Calculated properties

In experiments on Zr (P63/mmc) at ambient pressure, the volume is 23.28 Å³/atom (diffraction). Calculations on hexagonal close-packed Zr (under an applied pressure of 2 GPa) with PET-OMAD-S (machine-learned potential) yield a V/N of 22.0 Å^3/atom. Calculations on a two-dimensional crystal of In1 Se1 (in-plane ε_xx = ε_yy = +1.2%) with PBE yield a mean NN distance of 2.687 Å, a thickness excluding van der Waals radii of 5.325 Å, a min. Se–1NN distance of 2.687 Å and a longest Se–neighbour distance in the first coordination sphere of 2.687 Å.